First-principles data

We ran RPBE on K2N2O3S3 (space group Pm) (remark: doubtful: it includes the strain energy of another functional's geometry) and found that its ΔHf is -0.33 eV per atom.
We ran DFT-PBE on LuScO3 (space group R3m) (on the lattice of InScO3) and found that its calculated Eg is 2.93 eV.
When Hf2Ti3TaN6 (space group No. 8) is calculated with DFT-r2SCAN, the volume per atom is 10.5 Å³/atom.
When YInN2 (space group P3m1) is calculated with DFT-PBEsol, the volume per atom is 13.4 Å³/atom.
When AlYO3 (space group No. 156) is calculated with DFT-PBEsol, the average electron effective mass is 0.39 m_0.
When ordered Ta0.5Nb0.5 (space group No. 221) is calculated with DFT-PBEsol, the volume per atom is 17.6 Å³/atom.
When TiSiC2 (space group No. 156) (uniaxial strain ∥ [0001]: -3%) is calculated with DFT-PBE, the length of lattice vector a is 3.226 Å, the c-axis lattice parameter is 10.33 Å, the density is 3.565 g cm⁻³, the ⟨dNN⟩ is 1.931 Å, the minimum distance from Si to its nearest neighbors is 1.875 Å and the maximum first-shell Si–neighbour separation r_max is 1.950 Å.
We ran DFT-PBEsol on ordered Hf0.5Zr0.5O2 (space group No. 65) (uniaxial strain ∥ [100]: +1%) and found that its E_strain is 1.368 meV atom⁻¹ and its uniaxial stress (tension positive) is 3.804 GPa.
We ran r2SCAN+rVV10 on B2 CoFe (space group No. 221) (under biaxial strain of +2% in the (001) plane, other dimensions fixed) and found that its density of states N(E) averaged over approximately EF ± 0.2 eV is 0.306 states/eV per atom, its average vF is 7.241 10⁵ m/s, its spin polarization ratio near the Fermi energy is -11.53 % and its largest atomic spin magnetic moment is 3.083 μ_B. When unstrained CoFe (Pm-3m) is measured, the ordered moment is 2.9 μB (for Fe).
We ran SevenNet-l3i5 (machine-learned potential) on SnSiO3 (space group No. 8) and found that its frequency of the lowest Γ-point optical mode (negative values denote imaginary frequencies) is 50.95 cm^-1.
We ran MACE-MPA-0 (machine-learned potential) on fcc Zr and found that its volume per atom is 23.3 Å³/atom. Experiment gives Zr (Im-3m) a volume of 23.72 Å³/atom (diffraction).
When Sr2TiSnO6 (space group Fm-3m) (-2.4% uniaxial strain along [110]) is calculated with B3LYP, the calculated direct gap Eg,dir is 4.922 eV.
When FeMnCdPb (space group No. 99) is calculated with DFT-PBEsol, the net magnetic moment μ is 1.50 μ_B/atom.
When Na2H2OTe (space group No. 6) is calculated with DFT-PBEsol, the density is 3.015 g cm⁻³, the ⟨dNN⟩ is 1.662 Å, the length of lattice vector a is 4.530 Å, the cell length b is 4.671 Å, the c-axis lattice parameter is 4.986 Å and the conventional unit cell angle β is 90.34 °.
When SrSnO3 (space group P4/mbm) is calculated with PBE+rVV10L (remark: doubtful: it includes the strain energy of another functional's geometry), the structural energy difference relative to the Pm-3m form is -30.50 meV atom⁻¹.
When Cu2Hg2N (space group No. 123) is calculated with DFT-PBEsol (remark: doubtful: it relaxed to a cell whose proportions differ from the given one's by over 8%), the ΔHf is 0.37 eV per atom.
When Sr2HfSnO6 (space group No. 83) is calculated with DFT-PBEsol, the length of lattice vector a is 5.691 Å, the c-axis lattice parameter is 4.137 Å, the density is 7.044 g cm⁻³, the ⟨dNN⟩ is 2.168 Å, the minimum distance from Sr to its nearest neighbors is 2.612 Å and the maximum first-shell Sr–neighbour separation r_max is 2.845 Å.
We ran DFT-HSE06 on CuMn2InTe4 (space group No. 121) and found that its calculated Eg is 1.74 eV.
When NbTi3O8 (space group No. 12) is calculated with GFN1-xTB (tight binding), the volume per atom is 9.4 Å³/atom.
We ran rev-vdW-DF2 on PbZrO3 (space group P4mm) (+2% biaxial strain in the (001) plane, other dimensions held) and found that its calculated direct gap Eg,dir is 2.580 eV.
We ran DFT-r2SCAN on Sc2AlBi3 (space group P-6m2) (on the lattice of Sc2AlSb3) and found that its calculated Eg is 0.00 eV.
When ordered Na0.25Li0.75H (space group No. 47) ((100)-plane biaxial strain: -1.5%) is calculated with DFT-PBEsol, the mh* (harmonic average over directions) is 0.611 m_0, the E_strain is 1.816 meV atom⁻¹ and the mean in-plane normal stress in the tension-positive convention is -1.427 GPa.
We ran DFT-r2SCAN on SnHfSi2O8 (space group Imm2) (on the lattice of SnGeSi2O8) and found that its ⟨dNN⟩ is 1.766 Å and its average distance from the Hf site to its 6 nearest neighbors is 1.990 Å.
We ran CHGNet 0.3.0 (machine-learned potential) on CuAu-ordered In0.5Ga0.5Sb (space group No. 115) ((001)-plane biaxial strain: +1%) and found that its volume per atom is 33.3 Å³/atom.